compound	space group	system	method	result	experimental value
Sc$_{5}$VRu$_{6}$	Cmmm, #65	-	r2SCAN meta-GGA	magnetic moment per atom 0.00 μ_B/atom	-
NbIrSi	Pnma, #62	-	r2SCAN meta-GGA	density 11.72 g/cm3; energy above the lowest-energy combination of other phases -209 meV per atom; cohesive energy E$_{c}$ 7.01 eV atom⁻¹; density of states at the Fermi level 0.19 per eV per atom	-
GdIrSb	Pnma, #62	-	r2SCAN+rVV10	calculated energy gap 0.00 eV	-
CrTi$_{3}$Se$_{8}$	R-3m, #166	-	r2SCAN+rVV10	interlayer sliding barrier 2.98 meV Å⁻²; interlayer sliding barrier (at the harder gap if there are two) 2.98 meV Å⁻²	-
MgZnSi2As4	I-4	(110) surface	r2SCAN+rVV10	surface energy γ 0.86 J m⁻²	-
Ca$_{2}$HfO$_{4}$	Pbam, #55	-	DD-r2SCANH with spin-orbit coupling	calculated energy gap 6.69 eV	-
Ca2AuN (calcium gold nitride)	Cmcm	-	HSE06 hybrid DFT	calculated energy gap 0.00 eV	-
MgCd$_{3}$Se$_{4}$	P-43m, #215	-	DD-r2SCANH with spin-orbit coupling	calculated energy gap 2.41 eV	-
SrCd	Pm-3m, #221	-	r2SCAN meta-GGA	atomic volume 33.0 Å3/atom	volume = 32.07 Å³/atom (diffraction)
Zr$_{2}$CoCuSn$_{2}$(001) surface	P-4m2, #115	sites: 1	the study of adsorption in the RPA (on RPBE's orbitals and r2SCAN's structures)	RPA adsorption energy of CO -1.04 eV	-
Mg$_{2}$Co$_{5}$B$_{4}$	Fmmm, #69	-	r2SCAN meta-GGA	atomic volume 10.2 Å3/atom	-
ErV$_{2}$Al$_{20}$	Fd-3m, #227	-	r2SCAN meta-GGA	bulk modulus B 102 GPa	-
beta-InSe	P63/mmc	-	r2SCAN+rVV10	bulk modulus B 28 GPa	InSe (phase not stated): bulk modulus = 24 GPa
KTl	P6$_{3}$/mmc, #194	-	optB86b-vdW	magnetic moment per atom 0.00 μ_B/atom	-
YSeBr	Pmmn, #59	-	HSE06 hybrid DFT	calculated min. direct gap 3.30 eV	-
NaLiZnTe$_{2}$(11-20) surface	P3m1, #156	-	the study of adsorption in HSE06+D4 (starting from r2SCAN+rVV10's structures)	ΔE$_{ads}$(CO) at the HSE06-D4 level -0.41 eV	-